DFT results

DFT (r2SCAN) predicts that monoclinic La4N3F3 (space group P2/m) (under biaxial strain of -3% in the (001) plane) has an electron effective mass of 0.68 m_e.
DFT (PBEsol) gives Zn2Hg3SeTe4 (space group Imm2) a mean atomic volume of 30.7 Å³/atom.
DFT (r2SCAN) gives SrAu5 (space group P6/mmm) (+1.5% uniaxial strain along [0001]) a theoretical band gap of 0.00 eV.
MACE-MPA-0 (machine-learned potential) predicts that hexagonal Cu4S2TeSe (space group P-6m2) has an enthalpy of formation of -0.05 eV atom⁻¹.
vdW-DF-C09 gives hexagonal Nb2S3Se (space group P-6m2) (ordered P3m1 structure with 15% unlike-atom pairs) (remark: doubtful: it includes the strain energy of another functional's geometry) an enthalpy of formation of -1.23 eV atom⁻¹.
DFT (PBEsol) predicts that orthorhombic CsInHf2Se6 (space group Amm2) (pressure: 4 GPa) has a mean atomic volume of 26.6 Å³/atom.
vdW-DF-cx gives YAl3O6 (space group C2/m) (-3.6% biaxial strain in the (001) plane, other dimensions held) an electron effective mass of 0.44 m_e.
DFT (PBEsol) predicts that monoclinic Ag2GaAlO4 (space group C2/m) (pressure: 5 GPa) has a hole effective mass mh* harmonically averaged over directions of 1.134 m_e.
DFT (PBEsol) gives stishovite (SiO2) (space group P42/mnm) a theoretical density of 4.234 g/cm³, an average distance from each atom to its closest neighbor of 1.765 Å, a lattice parameter a of 4.195 Å, a unit-cell edge length c of 2.678 Å and a shortest distance between silicon and a neighbouring atom of 1.765 Å. In experiments on it, the density is 4.28 g/cm³ (stishovite, calculated from X-ray cell) and a = 4.18, c = 2.65 Å (stishovite, 298 K).
DFT (PBE) predicts that alpha-GaAsO4 (space group P3_121) (under biaxial strain of -1% in the (0001) plane) has a theoretical Eg (direct) of 3.140 eV.
DFT (PBE) gives rhombohedral Mg7Dy13Co4 (space group R3m) a lattice parameter a of 9.501 Å and a unit-cell edge length c of 23.18 Å.
DFT (LDA) gives PbZnO2 (space group P4mm) an electron effective mass of 0.64 m_e.
rigid-ion Morse (force field) predicts that trigonal MgZn3O4 (space group P3m1) (under biaxial strain of +1% in the (0001) plane) has a strain energy per atom of 1.167 meV per atom and an average of the two in-plane principal stresses (tension taken as positive) of 1.548 GPa.
HSEsol predicts that rhombohedral BaSc2SnO6 (space group R32) has a theoretical band gap of 2.40 eV.
DFT (LDA) gives wurtzite GaN a bulk modulus B0 of 199 GPa. In experiments on GaN (P63mc), the bulk modulus is 195 GPa (wurtzite).
SevenNet-0 (machine-learned potential) gives MgNb2O6 (space group P-421m) (remark: without LO-TO splitting) a top zone-centre optical mode of 830 cm-1. As measured, MgNb2O6 (Pbcn) has a highest zone-centre phonon of 906.8 cm⁻¹ (powder, doped, Raman).
PET-OMat-S (machine-learned potential) predicts that orthorhombic Mn2Fe5Ni (space group Amm2) has a bulk modulus B0 of 163 GPa.
DFT (LDA) gives WC-type VN (space group P-6m2) (remark: doubtful: it includes the strain energy of another functional's geometry) a relative energy vs. the P63/mmc polymorph of -75.76 meV per atom.
PBE+U predicts that monoclinic Cd2Cr2MnO8 (space group Cm) has a maximum spin magnetic moment on a single atom of 4.550 μB.
PBE0@PBE predicts that monoclinic Ge2SiN4 (space group Cc) (under biaxial strain of -1.5% in the (010) plane) has a theoretical Eg (direct) of 4.956 eV.
DFT (LDA) gives rhombohedral AgInSSe (space group R3m) a N(E) within ~0.2 eV of EF of 0.283 states/eV per atom and an average vF of 4.142 10⁵ m/s.
DFT (LDA) gives monoclinic SnHfS2Se2 (space group P2/m) (remark: doubtful: it includes the strain energy of another functional's geometry) an enthalpy of formation of -0.89 eV atom⁻¹.
SevenNet-0 (machine-learned potential) predicts that orthorhombic TiRuIr2O8 (space group Cmm2) has a polycrystalline shear modulus in the Voigt-Reuss-Hill approximation of 65.23 GPa, an E_Hill of 179.2 GPa, a Hill-averaged Poisson ratio of 0.374, a longitudinal sound velocity vl (polycrystalline) of 6.220 km/s, a transverse elastic wave velocity in the polycrystal of 2.791 km/s and a θD from the mean sound velocity of 422.3 K.
DFT (PBE) gives tetragonal YSc3Al3N7 (space group I4mm) (remark: doubtful: the gap is so narrow that the bands may be crossed or inverted) a theoretical Eg (direct) of 0.057 eV.